* Zr4InC2Se (space group P-6m2): SevenNet-0 (machine-learned potential) G_VRH 50.78 GPa, isotropic Young's modulus in the Voigt–Reuss–Hill (VRH) scheme 134.2 GPa, elastic stiffness c11 189.8 GPa, elastic stiffness c12 81.82 GPa, elastic stiffness c13 96.03 GPa, elastic stiffness c33 204.3 GPa
* ZrNiCuAl (space group F-43m), +0.75% biaxial strain in the (001) plane: r2SCAN (remark: without LO-TO splitting) highest-frequency Γ mode without LO–TO splitting 287 cm⁻¹
* tetragonal BaCu2O4 (space group I41/a, no. 88): r2SCAN (remark: doubtful) conduction-band effective mass 7.80 m_e
* hexagonal TiAu5 (space group P-62m, no. 189): revTPSS volume 16.7 Å³/atom
* chalcopyrite zinc germanium diarsenide, (001) in-plane biaxial strain of +3.6%: LDA volume 23.1 Å³/atom; vs experiment: unstrained ZnGeAs2 (I-42d): volume = 22.40 Å³/atom (diffraction)
* tetragonal MgCd (space group P4/mmm, no. 123): HSE06 (remark: doubtful: it relaxed to a cell whose proportions differ from the given one's by over 8%) density of states N(E) averaged over approximately EF ± 0.2 eV 0.309 states/eV per atom, mean carrier speed at the Fermi energy 13.43 10⁵ m/s
* monoclinic Li2CrOBr5 (space group Cm, no. 8): HSE06 total magnetic moment per atom 0.11 μ_B/atom
* cubic SrCaCdGa (space group F-43m, no. 216): PBEsol wavenumber of the lowest-lying optical phonon at the Brillouin zone centre (negative if imaginary) 68.07 cm⁻¹, λe-ph 0.591, electron mean free path (EMFP) at 300 K 4.942 nm
* In2AlSbAs2 (space group P3m1): r2SCAN ΔEf -0.35 eV atom⁻¹
* rock-salt barium monoselenide (space group Fm-3m, no. 225): PBEsol Hill-averaged Poisson ratio 0.262, longitudinal wave velocity of the polycrystalline aggregate 3.720 km s⁻¹, transverse wave speed cT in a polycrystalline solid 2.111 km s⁻¹, θD^el 213.4 K
* tetragonal Zn3Y2Mn (space group P4/mmm, no. 123): LDA total magnetic moment per atom 0.53 μ_B/atom
* BiSb3S4Se2 (space group Cm): HSE06+D3(BJ) conduction-band effective mass 0.22 m_e